With LDA, we obtain for quartz (O2Si) (P3_221, No. 154) (under biaxial strain of -0.8% in the (0001) plane) a lattice parameter a of 4.813 Å, a c-axis length of 5.359 Å, a mass density of 2.784 g cm⁻³, a mean nearest-neighbor separation of 1.602 Å, a d_min(O–first shell) of 1.602 Å and a longest O–neighbour distance in the first coordination sphere of 1.608 Å. Experimentally, unstrained O2Si (low quartz, P3121) has a density of 2.655 g/cm³ (295 K, crystallographic). Experimentally, unstrained O2Si (quartz (low, below 573 C), P3121) has a = 4.913, c = 5.404 Å. Calculations on tetragonal O3W (P4/nmm, No. 129) (under biaxial strain of +0.75% in the (001) plane) with PBEsol yield a perpendicular strain ε_⊥ along the (001) normal of -0.592 %. Calculations on Zr4HfO10 (R-3m) (+1% biaxial strain in the (0001) plane) with PBEsol yield a directionally averaged hole effective mass (harmonic mean) of 0.715 m_0, a strain energy E_s of 1.974 meV/atom and a mean in-plane stress σ_∥ (positive = tensile) of 2.915 GPa. With rev-vdW-DF2, we obtain for SnGe4STe4 (R3m) (+1.5% biaxial strain in the (11-20) plane) an effective mass of electrons of 0.30 m_0. With PBE, we obtain for trigonal ordered Sn0.125Si0.875C (P3m1, No. 156) an effective mass of electrons of 0.39 m_0. With PET-MAD-S 1.6 (machine-learned potential), we obtain for cubic B3InP4 (P-43m, No. 215) a VRH shear modulus G of 76.32 GPa, an isotropic Young's modulus in the Voigt–Reuss–Hill (VRH) scheme of 191.5 GPa, a C11 of 208.8 GPa, a C12 of 90.71 GPa, a C44 of 90.63 GPa and a Poisson's ratio ν_H in the Hill approximation of 0.255. With PBE, we obtain for monoclinic ordered Ge0.4Si0.6 (Cm, No. 8) a directionally averaged hole effective mass (harmonic mean) of 0.156 m_0. Calculations on orthorhombic ordered TaGa0.5Al0.5 (Pmmm, No. 47) (under biaxial strain of -1.5% in the (001) plane) with PBEsol yield a N(E) within ~0.2 eV of E_F of 0.390 states/eV per atom, an average Fermi velocity of 5.739 10⁵ m/s, a strain energy E_s of 9.383 meV/atom and a mean in-plane stress σ_∥ (positive = tensile) of -6.086 GPa. Calculations on monoclinic AgP2Se6V (C2, No. 5) with HSE06 yield a net magnetic moment μ of 0.20 μB per atom. Measurements on AgP2Se6V (C2) find a saturation moment per atom of 0.15 μB (isothermal magnetization). Calculations on tetragonal ordered ZnS0.5Se0.5 (P-4m2, No. 115) (-0.5% uniaxial deformation along [100]) with Stillinger-Weber (force field) (remark: without LO-TO splitting) yield an ω_max(Γ) of 442 1/cm. Calculations on MgCr4O7 (C2/c) with r2SCAN yield a largest local magnetic moment (spin contribution) of 2.960 μ_B. Calculations on monoclinic Co3Fe2Ni (Cm, No. 8) (under biaxial strain of +1.5% in the (100) plane) with PBE yield an electronic density of states at the Fermi level N(E_F) of 0.926 states/eV per atom, a spin polarization near E_F of -66.91 %, a largest local magnetic moment (spin contribution) of 2.656 μ_B and a mean in-plane stress σ_∥ (positive = tensile) of 4.455 GPa. With r2SCAN, we obtain for hexagonal AlBaGe (P-6m2, No. 187) an elastic-constant Debye temperature T_D of 307.6 K. Calculations on tetragonal GeHfSb8Si4 (I-4, No. 82) with MACE-MPA-0 (machine-learned potential) yield a frequency of the lowest Γ-point optical mode (negative values denote imaginary frequencies) of -29.64 1/cm. Calculations on cubic AuPd3 (Pm-3m, No. 221) (fixed AuCu3 cell) with MACE-MPA-0 (machine-learned potential) (remark: without LO-TO splitting) yield an ω_max(Γ) of 278 1/cm. Calculations on monoclinic BaS4Sc2Zr (C2/m, No. 12) (under biaxial strain of +1.5% in the (001) plane) with PBE yield a longest Zr–neighbour distance in the first coordination sphere of 2.725 Å and a perpendicular strain ε_⊥ along the (001) normal of -1.444 %. Calculations on ZrHfN2 (P4/mmm) with LDA yield a formation enthalpy of -2.20 eV atom⁻¹. With rev-vdW-DF2, we obtain for hexagonal NbS2Te2W (P-6m2, No. 187) a N(E) within ~0.2 eV of E_F of 0.697 states/eV per atom. Calculations on monoclinic AgTa3W4 (Pm, No. 6) (+1% uniaxial deformation along [010]) with SevenNet-0 (machine-learned potential) yield a volume of 17.0 Å³/atom. With PBE, we obtain for SrCu2Al2O6 (I4/mcm) a formation enthalpy of -1.71 eV atom⁻¹. With PBEsol, we obtain for rhombohedral AlGaIn2S6 (R3, No. 146) a C13 of 55.10 GPa, a C33 of 136.8 GPa, a C44 of 25.87 GPa, a Poisson's ratio ν_H in the Hill approximation of 0.340, a polycrystalline longitudinal elastic wave velocity v_l of 5.476 km s⁻¹ and a speed of sound (shear waves, polycrystal) of 2.700 km s⁻¹. Calculations on a two-dimensional (2D) nanosheet of Te2W with r2SCAN yield an ionization potential of 4.85 eV. With PBEsol, we obtain for orthorhombic AsPPt10Tl2 (Pmmm, No. 47) a formation enthalpy of -0.20 eV atom⁻¹. With PBEsol, we obtain for tetragonal LiO (P4_2/mmc, No. 131) a calculated band gap of 0.00 eV. In the lab, LiO (P63/mmc) shows an optical gap of 3.0 eV (powder, 295 K, UV/Vis diffuse reflectance). Calculations on monoclinic CGeSi4Sn2 (Cm, No. 8) (under biaxial strain of +0.75% in the (001) plane) with r2SCAN yield a longest C–neighbour distance in the first coordination sphere of 1.969 Å and a perpendicular strain ε_⊥ along the (001) normal of -0.528 %. Calculations on BaNi2PAs (I4mm) (+1% biaxial strain in the (001) plane) with PBEsol (remark: doubtful: the k-mesh, or the interpolation on it, may be too coarse) yield a N(E) within ~0.2 eV of E_F of 0.739 states/eV per atom. With SevenNet-l3i5 (machine-learned potential), we obtain for WMoGe2Si2 (Cm) (-1% biaxial strain in the (010) plane) a strain energy E_s of 2.715 meV/atom and a mean in-plane stress σ_∥ (positive = tensile) of -3.043 GPa. Calculations on orthorhombic CSi5 (Imm2, No. 44) with PET-OMat-S (machine-learned potential) yield a formation enthalpy of 0.12 eV atom⁻¹. Calculations on trigonal Ge2HfO8Si (P3, No. 143) with HSE06@PBE yield a calculated band gap of 5.40 eV. Calculations on monoclinic Al3N4Y (Cm, No. 8) (fixed InAl3N4 cell) with PBEsol (remark: without LO-TO splitting) yield an ω_max(Γ) of 756 1/cm. With PBE+D3(BJ), we obtain for trigonal ordered SnS0.5Se1.5 (P3m1, No. 156) (under biaxial strain of -2.25% in the (0001) plane) (remark: doubtful) a directionally averaged hole effective mass (harmonic mean) of 0.531 m_0. Calculations on rhombohedral PtSTe (R3m, No. 160) with PBE+D3(BJ) (remark: without LO-TO splitting) yield an ω_max(Γ) of 220 1/cm.